Within r2SCAN, KRbCd₂Ir₂Cl₁₂ in C2 is found to have a V/N of 29 A^3/atom.
Within MACE-MPA-0 (machine-learned potential), Sr₂NbO₄ in I4/mmm is found to have a V/N of 15 A^3/atom.
BaSnZr₂O₆ in Amm2 was studied in SCAN, where its V/N equals 15 A^3/atom.
Within rMS-RPBEl, TiNiCo2 in P4/mmm (at 7.5 GPa) is found to have a V/N of 11 A^3/atom.
HgCd₃Se₂Te₂ in R3m ((101̄0) biaxial strain, ε = -3%) was studied in HSE06, where its V/N equals 31 A^3/atom.
Within AM05, D03 Fe₃Ge (ferromagnetic) is found to have a V/N of 11 A^3/atom. When Fe3Ge (P63/mmc) is measured, the volume is 12.21 Å³/atom (diffraction).
CoPtCu₅ in R3m ((0001) biaxial strain, ε = +1.2%) was studied in SevenNet-l3i5 (machine-learned potential), where its V/N equals 13 A^3/atom.
Within r2SCAN, ZrNbC₂ in P6̄m2 (under 5 GPa) is found to have a V/N of 12 A^3/atom.
BaIn₄O₇ in Pmmn was studied in SevenNet-l3i5 (machine-learned potential), where its V/N equals 17 A^3/atom.
Within r2SCAN, Cu₂SnTe₃ in Imm2 is found to have a V/N of 29 A^3/atom.
CeAuGe in P6₃mc was studied in PBEsol, where its V/N equals 22 A^3/atom. Experiment gives it a volume of 22.79 Å³/atom (diffraction).
Within PBEsol, Co₃NiCu₂ in P4mm ((001) biaxial strain, ε = +0.5%) is found to have a V/N of 11 A^3/atom.